Within PBEsol, TaNbBi2 (space group Pmm2) is found to have a lowest optical phonon at the zone centre (negative if imaginary) of 39.83 cm⁻¹.

ZnCaGeH (space group #129) was studied in r2SCAN, where its volume equals 16.3 Å³ per atom.

InAuTi (space group #216) (under biaxial strain of +1% in the (001) plane) was studied in PBEsol on HSE06 bands with spin–orbit coupling, where its electron mobility at 300 K (mean over directions) equals 258.2 cm²/(V s), its electron mobility at 300 K (in the strained plane, on average) equals 285.5 cm²/(V s), its electron mobility at 300 K (normal to the strained plane) equals 203.6 cm²/(V s), its hole mobility at 300 K (mean over directions) equals 51.09 cm²/(V s), its hole mobility at 300 K (in the strained plane, on average) equals 49.20 cm²/(V s) and its hole mobility at 300 K (normal to the strained plane) equals 54.87 cm²/(V s).

Ba2SnPbO6 (space group R3) was studied in PBEsol, where its calculated band gap equals 1.89 eV.

Within HSE06, Ca2C3 (space group #12) is found to have a volume of 14.6 Å³ per atom.

Co2RuFeZr2Sc2 (space group #107) (under biaxial strain of +2.4% in the (001) plane) was studied in r2SCAN, where its volume equals 16.4 Å³ per atom.

Within PBEsol, K2GeF2Cl4 (space group I4/mmm) (remark: doubtful) is found to have a hole mass (harmonic mean over directions) of 1.262 m_e.

Within PET-OMat-S (machine-learned potential), Sn2Pb3CdS6 (space group #6) (at p = 3 GPa) is found to have a volume of 24.2 Å³ per atom.

t-HfO2 was studied in M06-2X, where its calculated band gap equals 9.29 eV. As measured, HfO2 (phase not stated) has a band gap of 6.07 eV.

BaGeN (space group #166) was studied in HSE06, where its formation energy equals 0.55 eV per atom.

Within PET-OMAD-S (machine-learned potential), ordered Rb0.5K0.5CdSb (space group #164) is found to have an elastic constant C44 of 9.87 GPa, a Poisson's ratio (Hill average) of 0.226, a longitudinal speed of sound in a polycrystal of 3.044 km/s, a transverse speed of sound in a polycrystal of 1.811 km/s and an elastic Debye temperature of 182.4 K.

Al5N2P3 (space group #44) was studied in HSE06, where its volume equals 15.7 Å³ per atom.

Ni2LaGe (space group #166) was studied in rSCAN (remark: doubtful: it includes the strain energy of another functional's geometry), where its formation energy equals -0.56 eV per atom.

TiHf2Si6 (space group #21) was studied in r2SCAN, where its density equals 6.880 g/cm³, its mean distance to the nearest neighbour equals 2.613 Å, its lattice constant a equals 4.842 Å, its lattice constant b equals 8.475 Å, its lattice constant c equals 6.744 Å and its mean distance from the Ti site to its 10 nearest neighbours equals 2.734 Å.

SiBr2Cl (space group #12) (at p = 1.5 GPa) was studied in DD-r²SCANH, where its calculated band gap equals 6.92 eV.

Cu2SiO3 (space group #36) was studied in PET-OMAD-S (machine-learned potential) (remark: doubtful), where its bulk modulus equals 57 GPa.

Within TPSS, Ni2RuIrSi2 (space group #99) is found to have a density of states within about 0.4 eV of the Fermi level of 0.926 states/eV per atom, a spin polarisation near the Fermi level of -8.95 % and a largest spin moment on one atom of 0.547 μB.

ordered AgAl0.5Ga0.5S0.5Se1.5 (space group #1) was studied in PET-OMAD-S (machine-learned potential), where its lowest optical phonon at the zone centre (negative if imaginary) equals 24.04 cm⁻¹.

Zn2MgO3 (space group #119) (at p = 8 GPa) was studied in PET-OMat-S (machine-learned potential), where its mean lattice thermal conductivity at 300 K equals 33.76 W/(m K), its lattice thermal conductivity across the c axis at 300 K equals 37.91 W/(m K) and its mean lattice thermal conductivity at 300 K with a single isotope of each element equals 36.78 W/(m K).

Within HSE12s+SOC, Ga2ZnZr (space group #123) (at p = 1.5 GPa) is found to have a calculated band gap of 0.00 eV.

AgCs2F5 (space group #123) was studied in LDA, where its elastic constant C44 equals 15.03 GPa, its Poisson's ratio (Hill average) equals 0.293, its longitudinal speed of sound in a polycrystal equals 3.049 km/s, its transverse speed of sound in a polycrystal equals 1.648 km/s and its elastic Debye temperature equals 202.2 K.

AgCaSrBa2 (space group #123) was studied in r2SCAN, where its phonon-limited resistivity at 300 K equals 44.4 μΩ cm.

Within AM05, PtCr2 (space group #227) is found to have a calculated band gap of 0.00 eV.

Ba4BiAsO8 (space group Cmmm) (on the lattice of Ba4BiSbO8) was studied in PBEsol, where its lowest optical phonon at the zone centre (negative if imaginary) equals -84.30 cm⁻¹, its mean electronic relative permittivity equals 5.203 and its long-wavelength refractive index (mean over directions) equals 2.281.

Within r2SCAN, TeSO6 (space group #148) is found to have a density of 5.604 g/cm³, a mean distance to the nearest neighbour of 1.696 Å, a lattice constant a of 4.637 Å, a lattice constant c of 12.21 Å and a mean distance from the S site to its 6 nearest neighbours of 1.661 Å.

Within PBEsol, V2CoO6 (space group #12) is found to have a magnetic moment of 0.33 μB per atom. As measured, it has a saturation moment per atom of 0.5 μB (powder, in a saturating field, 2 K, SQUID-VSM).

Within r2SCAN, Sn2HfO6 (space group #162) (-1.2% [0001] uniaxial strain) is found to have a lattice constant a of 5.273 Å, a lattice constant c of 4.494 Å, a density of 7.855 g/cm³, a mean distance to the nearest neighbour of 2.071 Å, a shortest distance from Sn to its first shell of neighbours of 2.066 Å and a longest distance from Sn to its first shell of neighbours of 2.066 Å.

Ga2AgMo (space group #123) was studied in PBEsol+DMFT, where its largest lasting moment of a d shell in the paramagnet equals 0.244 μB, its largest instantaneous moment of a d shell equals 1.778 μB and its mass enhancement of the quasiparticles equals 1.176.

fluorite-type NiSi2 was studied in LDA, where its density of states within about 0.2 eV of the Fermi level equals 0.295 states/eV per atom and its mean Fermi velocity equals 6.740 10⁵ m/s.

Within LDA, LaSc2Cu (space group P4mm) is found to have a density of states within about 0.2 eV of the Fermi level of 1.641 states/eV per atom, a mean Fermi velocity of 2.098 10⁵ m/s, a shear modulus (Hill average) of 22.02 GPa, a Young's modulus (Hill average) of 58.75 GPa, an elastic constant C11 of 90.78 GPa and an elastic constant C12 of 36.93 GPa.

FrGe2F5 (space group #139) was studied in PBEsol, where its calculated band gap equals 2.66 eV.

NaCdIrH6 (space group F-43m) was studied in r2SCAN, where its calculated smallest direct gap equals 4.203 eV.